DFT results

Task: estimate the r2SCAN result for Mg2SnSiP4 [I-4].
Answer: static relative permittivity ε_r screening a point charge 10.5

Q: What does r2SCAN give for Ru₅TaZr₂B₂ [P4/mbm, tetragonal]?
A: The ΔH_f is -0.72 eV per atom.

Task: estimate the r²SCAN+U result for TiGdO₃Cl [C2/m, monoclinic].
Answer: shear modulus 43 GPa and Young's modulus E 112 GPa

Task: estimate the r2SCAN result for the neutral point defect v_Se in MgAg₂SiSe₄ [I-42m, tetragonal].
Answer: change in total cell magnetization due to one vacancy 0.00 μ_B

Task: estimate the r²SCANh result for TaAg₂₄Sb₇S₃₂ [Cm, monoclinic].
Answer: ΔH_f -0.26 eV per atom

Task: estimate the HSE06 result for a neutral O vacancy in BaGe4O9 [C2] (O-rich).
Answer: formation energy E_f 3.52 eV

Task: estimate the the study of doping limits (r²SCAN+rVV10, against HSE06's band edges) result for chalcopyrite magnesium silicon arsenide.
Answer: E_C − E_F at the n-type doping limit 0.04 eV, p-type doping limit above the VBM 0.04 eV and lower of the two doping limits, each measured into the gap from its band edge 0.04 eV

Q: What does r²SCAN+D4 give for SbSe [P-3m1, trigonal]?
A: The net spin moment is 0.00 Bohr magnetons per atom.

Task: estimate the the study of doping limits (r²SCAN, against HSE06's band edges) result for distrontium silicate [Pnma, orthorhombic].
Answer: E_C − E_F at the n-type doping limit -0.28 eV and p-type doping limit above the VBM 0.50 eV

Task: estimate the derived from HSE06, and from the study of self-trapping (r²SCAN+rVV10, with the carrier's self-interaction removed), with any spin-orbit correction result for P4S6 [P21/m].
Answer: calculated band gap (including any spin-orbit correction) minus the self-trapped hole level depth 2.57 eV

Task: estimate the r²SCAN+rVV10 result for a (0001)-oriented hcp yttrium surface.
Answer: E_surf 1.22 J/m²

Q: What does r2SCAN give for Tb3OsSi3 [C2/m]?
A: The lowest formation energy of an A_B + B_A antisite defect pair is 2.45 eV.

Task: estimate the r2SCAN result for orthorhombic molybdenum nickel boride.
Answer: ΔH_f -0.50 eV per atom

Task: estimate the r²SCAN+DMFT at 600 K with a fixed double counting, paramagnetic result for Fe3Ga2 [R-3m] (double counting: fixed, kelvin: 600).
Answer: paramagnetic DMFT band gap 0.0 eV and largest PM-state long-lived site magnetic moment along one axis calculated with DMFT 1.40 μ_B

Q: What does the study of doping limits (r²SCAN+rVV10, against HSE06's band edges) give for SbAs₃Te₆ [P2₁/m, monoclinic]?
A: The E_C − E_F at the n-type doping limit is 0.25 eV, the p-type doping limit above the VBM is -0.06 eV and the lower of the two doping limits, each measured into the gap from its band edge is -0.06 eV.

Q: What does a fit to the RPA's screening (on r²SCAN's bands) give for MgTeO4 [P2/c]?
A: The inverse screening length μ is 1.45 Å⁻¹.

Task: estimate the r2SCAN result for the (010) surface of Hf3ZnO [Cmcm].
Answer: E_surf 1.59 J/m²

As measured, Re2La3O10 (C2/m) has a volume of 13.31 Å³/atom (diffraction).
Q: What does r2SCAN give for Re₂La₃O₁₀ [C2/m, monoclinic]?
A: The cell volume per atom is 13.3 Å^3/atom.

Task: estimate the r2SCAN result for CuNd₂Ge₃ [Fmmm, orthorhombic].
Answer: ΔH_f -0.80 eV per atom

Q: What does r2SCAN give for the (011) surface of Ti2PtN [Cmcm] (remark: perhaps lowered by a distortion)?
A: The E_surf is 1.78 J/m².

Task: estimate the a search for surface states (r²SCAN+rVV10) result for Ag₂BaTe₂ [Pnma, orthorhombic] (remark: may differ on a face or cut of like energy).
Answer: calculated energy depth to which empty surface states extend into the bandgap 0.00 eV, calculated band gap narrowing due to occupied surface states 0.00 eV and calculated total extent of surface states into the band gap 0.00 eV

Q: What does r²SCAN+rVV10 give for a (121)-oriented Zn₄Y₈Ba₅O₂₁ surface [I4/m, tetragonal] (remark: may be polar)?
A: The E_surf is 1.40 J/m².

Q: What does HSE06 with spin-orbit coupling where it matters, at 300 K give for WIn₆O₁₂ [R-3, rhombohedral] (carriers: electrons)?
A: The HSE06 electron DOS mass is 0.28 m_e.

Task: estimate the r²SCAN+rVV10 result for a (110)-oriented CsCl-type BiTh surface.
Answer: electron work function 3.66 eV

Experimentally, LiGaO2 (Pna21) has an optical gap of 5.6 eV (at an unstated temperature, on a sample made by ion exchange).
Q: What does G0W0@r²SCAN give for alpha-lithium gallium oxide?
A: The bandgap calculated with G0W0 is 7.01 eV.

Task: estimate the DD-r²SCANH with spin-orbit coupling result for Ga₂SiS [I-42d, tetragonal].
Answer: lowest direct band-to-band transition energy minus band gap in DD-r2SCANH 0.21 eV

Q: What does the study of doping limits (r²SCAN, against HSE06's band edges) give for In₂MgSiN₄ [I-42m, tetragonal]?
A: The E_C − E_F at the n-type doping limit is -0.64 eV, the p-type doping limit above the VBM is 1.31 eV and the larger of the doping-limit offsets E_C − E_lim(n) and E_lim(p) − E_V is 1.31 eV.

Task: estimate the r²SCAN+rVV10 result for a neutral Cu vacancy in ErCu4Ag [F-43m] (Cu-rich).
Answer: formation energy E_f 1.21 eV

Task: estimate the r2SCAN result for Pb₂Al₅Cu₅ [Cmmm, orthorhombic].
Answer: cell volume per atom 16.9 Å^3/atom

Q: What does r2SCAN give for zinc(II) nitrate [Pa-3, cubic]?
A: The mass density is 3.00 g/cm3, the E_compound − E_competing phases is 6 meV/atom and the cohesive energy is 3.70 eV per atom.

Q: What does r2SCAN give for a (010)-oriented Ag₅RhY₆ surface [Cmmm, orthorhombic]?
A: The E_surf is 1.05 J/m².

Task: estimate the r2SCAN result for the (100) surface of Ti4TaIr [P4/mmm].
Answer: E_surf 2.30 J/m²